First-principles data

calcium metastannate (CaSnO3) (#62); vdW-DF3-opt2; shear modulus (isotropic average) 80.7 GPa; polycrystalline elastic modulus E 206 GPa; ν (polycrystalline) 0.275; elastic tensor component C11 282 GPa; elastic tensor component C12 94.5 GPa; elastic tensor component C13 112 GPa [lab value: shear modulus = 89.3 GPa (powder, ultrasonic interferometry)]
orthorhombic sodium borofluoride; PBE0; theoretical Eg^dir 11.26 eV